silicon diselenide (Fdd2, orthorhombic) by GGA-PBE -> average volume per atom 31.6 Å³/atom [lab value: SiSe2 (Ibam): volume = 28.28 Å³/atom (diffraction)]
cubic gallium arsenide by GFN1-xTB (tight binding) -> compression modulus 56 GPa [lab value: bulk modulus = 76.9 GPa (extrapolated to 0 K)]
AlB2-type TiB2 (P6/mmm) by GGA-PBE -> average volume per atom 8.6 Å³/atom [lab value: volume = 8.55 Å³/atom (diffraction)]
C2SiTa (P63mc, hexagonal), (11-20)-oriented surface, thickness t = 8.0 Å by GGA-PBE -> electronic DOS in a window of about ±0.2 eV centered on the Fermi energy 0.319 states/eV per atom
Cd4ZnSe3S2 (Cm) by Stillinger-Weber (force field) -> compression modulus 61 GPa
MgSiN2 (P3m1), (11-20) surface, 7.8 Å film by GGA-PBE -> E_vac − E_VBM 4.79 eV
Co3FeNi6Ru2 (Cm, monoclinic) by MACE-MPA-0 (machine-learned potential) -> heat of formation 0.08 eV per atom
FeSSb (P21/c, monoclinic) by HSE -> theoretical min. direct gap 1.725 eV
ordered Sn0.5Ge0.5O2, free-standing 2D crystal by r²SCAN -> electron affinity 5.30 eV
GePbS3 (P21/c, monoclinic), free-standing 2D crystal, 1-layer-thick film by HSE06@PBE -> theoretical band gap Eg 3.09 eV [lab value: bulk GePbS3 (monoclinic, P21/c): band gap = 2.57 eV]
AlAs4Ga2In (Cm, monoclinic) by LDA -> heat of formation -0.32 eV per atom
Ta3Zr2 (R-3m, rhombohedral), (0001)-oriented surface, thickness t = 9.8 Å by RPBE (remark: doubtful: it includes the strain energy of another functional's geometry) -> surface energy 1.63 J m-2
Ga2AsP (Cm), (010) surface, 5.9 Å film by HSE06@PBE -> E_vac − E_VBM 5.87 eV
Al7As6P (Cm, monoclinic), cadmium at the aluminum position (Cd_Al) (site 1 of 4), on 1 of 14 sublattice sites by GGA-PBEsol (remark: doubtful: it includes the strain energy of another functional's geometry) -> substitution energy 1.59 eV
t-zirconia, (100)-oriented surface, thickness t = 10.8 Å by LDA -> E_vac − E_VBM 6.25 eV
diamond-cubic Ge (Fd-3m), (111) surface, 10.0 Å film, hydrogen-capped by LDA -> E_vac − E_VBM 4.03 eV
Ge6Nb2Ta (C222, orthorhombic) by MACE-MPA-0 (machine-learned potential) -> heat of formation -0.32 eV per atom
Mg3Sb2 (C2/m), under -2% of biaxial strain in the (10-10) plane by GGA-PBEsol -> lattice parameter a 8.042 Å, b-axis lattice constant 4.464 Å, cell length c 7.041 Å
beta-tin-type indium antimonide by SevenNet-0 (machine-learned potential) -> heat of formation 0.01 eV per atom [lab value: InSb (F-43m): formation enthalpy = -30.5 kJ/mol, or -0.158 eV/atom]
Zr2Fe3Ga (P63/mmc) by r²SCAN -> electronic DOS in a window of about ±0.4 eV centered on the Fermi energy 0.616 states/eV per atom, near-EF spin polarization -9.92 %, maximum atom-resolved spin moment 2.037 μ_B
AsGa2N (P3m1, trigonal), (11-20)-oriented surface, thickness t = 7.1 Å by r²SCAN+rVV10 -> E_vac − E_VBM 5.17 eV
C2GaNb (P-3m1, trigonal), (11-20)-oriented surface, thickness t = 5.3 Å by GGA-PBEsol -> work function 4.58 eV
carbon, nitrogen at a substitutional site (N_C) in a sheet, on 1 of 32 sublattice sites by RPBE (remark: doubtful: the moment doesn't fit the electron count, so bands are partly filled on this k-mesh) -> total magnetization of the cell 0.543 μ_B, maximum atom-resolved spin moment 0.037 μ_B
Li3SnZn (R3m, rhombohedral), (11-20)-oriented surface, thickness t = 6.8 Å by GGA-PBE (remark: doubtful) -> electronic DOS in a window of about ±0.2 eV centered on the Fermi energy 0.260 states/eV per atom